According to HSE06@PBE, LaCN2Cl (space group P2_1/m, monoclinic) has a computed band gap of 5.33 eV.
According to HSE06+D3, C5FeO5 (space group C2/c, monoclinic) (external pressure of 0.5 GPa) has a computed band gap of 4.85 eV.
According to SOGGA11, Mg4Pt2PdAu (space group R-3m, rhombohedral) has a N(E) within ~0.2 eV of E_F of 0.334 states/eV per atom.
At the r2SCAN+D3(BJ) level, C8H32N4O16P4 (space group I-4) (at 2 GPa) shows a conduction-band effective mass of 1.11 m_0.
At the PBEsol level, MoWN4 (space group P-6m2, hexagonal) (under biaxial strain of +3% in the (11-20) plane, other dimensions fixed) shows a computed E_g (direct) of 1.038 eV.
According to r2SCAN, Pd2In3 (space group P-3m1, trigonal) ((10-10) plane strained biaxially by -3%) (remark: doubtful) has a strain energy of 21.77 meV per atom.
At the HSE06+D3 level, C9H10P2 (space group P21) shows a mean distance between the P site and its first-shell neighbors of 1.413 angstrom.
At the HSE06 level, Lu2OS2 (space group P2_1/c, monoclinic) shows a mean distance between the Lu site and its first-shell neighbors of 2.219 angstrom.
According to evGW@r2SCAN, Ge3SiC4 (space group P-6m2, hexagonal) (+2% [11-20] uniaxial strain, lateral dimensions fixed) has a computed band gap of 2.14 eV.
At the rMS-RPBEl level, Sr2PdGa3 (space group Fmmm, orthorhombic) shows a computed band gap of 0.00 eV.
At the PBEsol level, NbGeO4 (space group I-4) shows a N(E) within ~0.2 eV of E_F of 0.551 states/eV per atom, a single-crystal elastic constant C11 of 7.41 GPa, a single-crystal elastic constant C12 of 12.67 GPa, a single-crystal elastic constant C13 of 8.93 GPa, a single-crystal elastic constant C33 of 28.95 GPa and a single-crystal elastic constant C44 of 3.12 GPa.
At the r2SCAN level, YPd2Al (space group P6_3/mmc, hexagonal) ((0001) plane strained biaxially by -1%) shows a cell parameter a of 4.306 angstrom, a lattice constant c of 9.242 angstrom, a D_calc of 7.358 g/cm3, an average nearest-neighbor distance ⟨d_NN⟩ of 2.679 angstrom, a smallest first-neighbour distance of palladium of 2.589 angstrom and a distance from Pd to its farthest first-shell neighbor of 3.173 angstrom. Experiment gives unstrained YPd2Al (P63/mmc) a = 4.339, c = 9.105 Å (single crystal, single-crystal X-ray diffraction).
According to PBEsol, Rb2KCu3Bi2 (space group R-3m, rhombohedral) (remark: doubtful) has a conduction-band effective mass of 0.43 m_0.
According to LDA, AmNTe (space group P4/nmm, tetragonal) has an enthalpy of formation of -1.19 eV/atom.
According to LAK, A15 wolfram (+2% [111] uniaxial strain, lateral dimensions fixed) (remark: doubtful: the k-mesh, or the interpolation on it, may be too coarse) has a N(E) within ~0.2 eV of E_F of 0.294 states/eV per atom.
According to HSE06, Ca5Mn5O13 (space group P4/m, tetragonal) (remark: not the ground state) has a net spin moment of 0.83 μB per atom.
According to HSE06, Hg2Mg5S4Se3 (space group R3m, rhombohedral) has a computed band gap of 1.24 eV.
According to MACE-MPA-0 (machine-learned potential), Pb2BO3Br (space group P321, trigonal) has a bulk modulus B_0 of 31 GPa.
According to LDA, V3Au (space group Pm-3m, cubic) has an average volume per atom of 13.6 Å³ per atom. When it is measured, the volume is 15.57 Å³/atom (diffraction).
According to MEAM (force field), MoPd8 (space group I4/mmm) has an average volume per atom of 14.8 Å³ per atom.
At the rVV10 level, C10H20N6NiO8S2 (space group P-1, triclinic) (external pressure of 2 GPa) shows an average volume per atom of 8.5 Å³ per atom. Experiment gives C10H20N6NiO8S2 (P-1) at ambient pressure a volume of 9.36 Å³/atom (293 K, diffraction).
At the PET-OMat-S (machine-learned potential) level, Pb2HgSeTe2 (space group I4/mmm, tetragonal) shows a softest optical mode frequency at q = 0 (negative if unstable) of -55.50 cm^-1.
At the MGGAC level, Sr2ScRuO6 (space group C2/m, monoclinic) shows a net spin moment of 0.30 μB per atom.
At the PET-OMat-S (machine-learned potential) level, TaCo2Ga (space group P4/mmm, tetragonal) shows an enthalpy of formation of -0.20 eV/atom.